Computed values

According to PBE+D3(BJ), an As_{S} center (next to 3 Mo) in VMoS₂Se₂ (P3m1) (1 in 8) has a mean density of states in a window of roughly ±0.4 eV centred on EF of 0.420 states/eV per atom, a degree of spin polarisation around EF of -20.61 %, a M_tot per cell of 3.124 Bohr magnetons and a largest local spin magnetic moment μ_spin of 0.730 Bohr magnetons.

According to GGA-PBEsol, Au₂SiPSb (Amm2) has a density of 9.003 g/cm³, a mean nearest-neighbour distance of 2.417 Å, a unit-cell parameter a of 10.25 Å, a unit-cell parameter b of 3.534 Å, a c-axis lattice parameter of 11.71 Å and an average Si nearest-neighbor distance of 2.355 Å.

According to r2SCAN+SOC, the (1 0 0) facet of Nb₄CN₂ (I4̄m2) (8.8 Å film) has a mean density of states in a window of roughly ±0.2 eV centred on EF of 0.493 states/eV per atom.

According to r²SCAN, a neutral Mo_{S} center in Mo₂SSe₂Te (P3m1) (24-atom cell) has a M_tot per cell of 2 Bohr magnetons and a largest local spin magnetic moment μ_spin of 1.943 Bohr magnetons.

At the BLYP level, the (001) surface of PdNi5Al6 (C2/m) (18.4 Å film) shows an E_vac − EF of 4.1 eV.

According to r²SCAN, the (112̄0) facet of Ta₆C₂N (P312) (5.4 Å film) has a mean density of states in a window of roughly ±0.2 eV centred on EF of 0.721 states/eV per atom.

According to HSE, Zn4Ge2SnSiN8 (P1) has a computed Eg of 2.9 eV.

According to GGA-PBE, the (0 1 0) facet of VCoSi (Pnma) (7.1 Å film) has an E_vac − EF of 4.7 eV.

At the r²SCAN level, a sheet of C (R-3m) (5 layers) shows an E_vac − EF of 4.3 eV. When C (graphene, P63/mmc) is measured, the work function is 4.6 eV (monolayer).

According to GGA-PBE, the (0 0 1) facet of tetragonal germanium dioxide (5.8 Å film) has a CBM depth below vacuum of 5.7 eV.

At the PET-MAD-S 1.6 (machine-learned potential) level, BeGeAsP (I2₁2₁2₁) shows a bulk modulus K of 76 GPa.

At the TPSS level, a neutral V_{N} center (next to 2 Hf and 4 Zr) in HfZr₃N₄ (P1̄) (32-atom cell) shows a mean density of states in a window of roughly ±0.4 eV centred on EF of 0.321 states/eV per atom.